Simulation summary

With GW (G0W0@r2SCAN), we obtain for a neutral O interstitial in CuPbAsO4 (P-1) (28-atom cell) (remark: doubtful) a calculated widest gap near the Fermi level of 2.243 eV. With DFT-HSE06, we obtain for Ag2SeO3 (silver selenite) (P21/c, #14) (remark: doubtful: it relaxed to a cell whose proportions differ from the given one's by over 8%) a calculated widest gap near the Fermi level of 3.429 eV and a calculated gap between filled and empty levels of 3.429 eV. Measurements on it find a band gap of 3.72 eV (powder, diffuse reflectance). With DD-r2SCANH, we obtain for β-CuCNS (P63mc, #186) a calculated widest gap near the Fermi level of 4.247 eV and a calculated gap between filled and empty levels of 4.247 eV. When CuCNS (P63mc) is measured, the band gap is 3.6 eV. Calculations on SnSi5Ge6 (P2, #3) with DFT-HSE06 yield a calculated widest gap near the Fermi level of 0.998 eV and a calculated gap between filled and empty levels of 0.998 eV. With DFT-HSE06, we obtain for ordered Sc0.25In0.125Al0.625N (Pm, #6) a calculated widest gap near the Fermi level of 4.111 eV and a calculated gap between filled and empty levels of 4.111 eV. With r2SCAN+rVV10, we obtain for O substituting for F (site 3 of 3) in Ge2ZrF8 (C2/m) (1 in 32) a calculated widest gap near the Fermi level of 2.260 eV and a calculated gap between filled and empty levels of 1.640 eV. With HLE17, we obtain for ordered Rb0.5K1.5AgSb (Pm, #6) a calculated widest gap near the Fermi level of 1.725 eV and a calculated gap between filled and empty levels of 1.725 eV. Calculations on BeLa3CrS7 (P63, #173) with DFT-HSE06 (remark: not the ground state) yield a calculated widest gap near the Fermi level of 2.033 eV, a calculated gap between filled and empty levels of 2.033 eV and a largest spin moment on one atom of 2.955 μB. Calculations on ordered Hf0.6Ti0.4S0.4Se1.6 (P3m1, #156) with HSE06+D3(BJ) yield a calculated widest gap near the Fermi level of 0.498 eV and a calculated gap between filled and empty levels of 0.498 eV. Calculations on substitutional I on the Te site (site 3 of 3) in Sr2GeTe4 (Ama2, #40) (1 in 16) with DFT-r2SCAN yield a calculated widest gap near the Fermi level of 0.677 eV and a calculated gap between filled and empty levels of 0.000 eV. With DFT-PBEsol, we obtain for substitutional Y on the Sr site in SrCuTeF (P4/nmm, #129) (25% Y) (remark: doubtful: the moment doesn't fit the electron count, so bands are partly filled on this k-mesh) a calculated widest gap near the Fermi level of 1.227 eV and a calculated gap between filled and empty levels of 0.000 eV. With DD-RSH-CAM, we obtain for CsRbAuP (Amm2, #38) a calculated widest gap near the Fermi level of 1.739 eV and a calculated gap between filled and empty levels of 1.739 eV. With DFT (LDA), we obtain for substitutional Br on the Se site (6-fold site) in Sb2SeTe2 (P-1, #2) (1 in 6) a calculated widest gap near the Fermi level of 0.239 eV and a calculated gap between filled and empty levels of 0.000 eV. When undoped Sb2SeTe2 (alloy, R-3m) is measured, the band gap is 0.42 eV (98 K, FTIR). With HSE06+D3(BJ), we obtain for substitutional In on the Sn site (site 1 of 3) in ZrSn3S8 (P3m1, #156) (1 in 9) a calculated widest gap near the Fermi level of 1.631 eV, a calculated gap between filled and empty levels of 0.000 eV, a net spin moment of the cell of 1 μB and a largest spin moment on one atom of 0.113 μB. With DD-RSH-CAM, we obtain for a neutral La vacancy in LaYO3 (P-6m2) (30-atom cell) a calculated widest gap near the Fermi level of 2.721 eV, a calculated gap between filled and empty levels of 0.000 eV, a net spin moment of the cell of 3 μB and a largest spin moment on one atom of 0.484 μB. With DFT (LDA), we obtain for a neutral Au self-interstitial in FrAuSe (Cmcm, #63) (24-atom cell) a calculated widest gap near the Fermi level of 0.763 eV and a calculated gap between filled and empty levels of 0.000 eV. Calculations on a neutral Ti vacancy (site 3 of 5) in BaTi5O11 (P21/c) (68-atom cell) with DD-PBE0 (remark: doubtful) yield a calculated widest gap near the Fermi level of 1.889 eV. Calculations on substitutional In on the Sn site in Ba3HfSn2O9 (P-3m1, #164) (1 in 6) with DFT-HSE06 yield a calculated widest gap near the Fermi level of 4.334 eV, a calculated gap between filled and empty levels of 0.000 eV and a largest spin moment on one atom of 0.071 μB. Calculations on ordered W0.5Mo0.5Se1.25Te0.75 (Pm, #6) with MS0 yield a calculated widest gap near the Fermi level of 0.955 eV and a calculated gap between filled and empty levels of 0.955 eV. Calculations on substitutional Cl on the O site (site 3 of 4) in Mg3Zn4O7 (C2, #5) (1 in 14) with DFT-HSE06 yield a calculated widest gap near the Fermi level of 3.163 eV and a calculated gap between filled and empty levels of 0.000 eV. With DFT-PBEsol, we obtain for tetragonal barium titanate a calculated widest gap near the Fermi level of 1.820 eV and a calculated gap between filled and empty levels of 1.820 eV. Experimentally, it has a band gap of 3.2 eV (undoped). With DFT-PBEsol, we obtain for substitutional B on the Zn site (site 2 of 2) in BeZn4S5 (I-4m2, #119) (1 in 20) a calculated widest gap near the Fermi level of 2.469 eV and a calculated gap between filled and empty levels of 0.000 eV. With optPBE-vdW, we obtain for Sn substituting for Sb (site 2 of 2) in GeSbF5 (P1) (1 in 4) a calculated widest gap near the Fermi level of 2.782 eV and a calculated gap between filled and empty levels of 0.387 eV. With SCAN+rVV10, we obtain for the neutral Al vacancy in AgAlGeS4 (I-4, #82) (35-atom cell) a calculated widest gap near the Fermi level of 2.396 eV and a calculated gap between filled and empty levels of 0.000 eV. With DFT-HSE06, we obtain for a neutral K self-interstitial in ordered Rb0.8K0.2H (R-3m, #166) (40-atom cell) a calculated widest gap near the Fermi level of 3.845 eV and a calculated gap between filled and empty levels of 0.000 eV. Calculations on orthorhombic copper germanate with HSE06+D3(BJ) (remark: not the ground state) yield a calculated widest gap near the Fermi level of 3.393 eV, a calculated gap between filled and empty levels of 3.393 eV and a largest spin moment on one atom of 0.751 μB. In experiments on it, the band gap is 3.5 eV (orthorhombic chain germanate, optical absorption). Calculations on RbK2IrH6 (Fm-3m, #225) with DD-RSH-CAM yield a calculated widest gap near the Fermi level of 6.494 eV and a calculated gap between filled and empty levels of 6.494 eV. With DFT-HSE06, we obtain for substitutional Sn on the Tl site in KTlTe2 (I4/mcm, #140) (1 in 8) a calculated widest gap near the Fermi level of 0.570 eV and a calculated gap between filled and empty levels of 0.000 eV. With r2SCAN+D3(BJ)-ATM, we obtain for In4Al2P5Sb (P1, #1) a calculated widest gap near the Fermi level of 1.061 eV and a calculated gap between filled and empty levels of 1.061 eV. With PBEsol+SOC, we obtain for Ru substituting for Si in tetragonal SiS2 (I-42d) (1 in 8) a calculated widest gap near the Fermi level of 1.222 eV and a calculated gap between filled and empty levels of 0.419 eV. With DD-RSH-CAM, we obtain for Mo substituting for Al in Sr2AlNbO6 (Fm-3m) (1 in 4) (remark: doubtful) a calculated widest gap near the Fermi level of 2.842 eV. Calculations on P substituting for N (3-fold site) in Th3N4 (R-3m) (6.25% P) with DFT-r2SCAN yield a calculated widest gap near the Fermi level of 1.629 eV and a calculated gap between filled and empty levels of 1.629 eV. As measured, undoped Th3N4 (R-3m) has a band gap of 1.7 eV.